Calculated properties

According to r2SCAN+rVV10, Bi₂Gd₃O₈ (Cm, #8) has a mass per unit volume of 8.43 g cm⁻³, an energy relative to competing phases of 97 meV atom⁻¹ and a crystal binding energy relative to isolated atoms of 5.79 eV per atom.

According to the study of doping limits (r2SCAN, against HSE06's band edges), Cs3BS3 (P21/c) has an n-type dopability limit below the conduction-band minimum (CBM) of 0.639 eV and a p-type pinning energy relative to the VBM of -0.03 eV.

According to r2SCAN, against HSE06's band edges, a P-on-Se substitution in wurtzite zinc selenide has a donor transition level below the conduction band minimum of 2.25 eV.

At the the study of doping limits (r2SCAN+rVV10, against HSE06's band edges) level, chalcopyrite magnesium silicon arsenide shows an n-type dopability limit below the conduction-band minimum (CBM) of 0.04 eV, a p-type pinning energy relative to the VBM of 0.04 eV and a larger of the n-type and p-type doping limits of 0.04 eV.

According to r2SCANh, K2Ag2GeS4 (Fddd) has a volume of 25.0 Å³ per atom. As measured, K2Ag2GeS4 (C2/c) has a volume of 24.66 Å³/atom (diffraction).

According to r2SCAN, against HSE06's band edges, Ba on the Si site in barium tetragermanate-type BaSi₄O₉ (P321, #150) has a min(ET − EV, EC − ET) for the deepest defect level of 2.21 eV.

At the r2SCAN+rVV10 level, B2 YIn (Pm-3m) shows a modulus of elasticity in shear of 25 GPa and an elastic modulus of 65 GPa.

According to r²SCAN, the (011̄) face of Fe₂Mn₁₃ (P1̄, #2) has a γ_surf of 1.68 J m-2.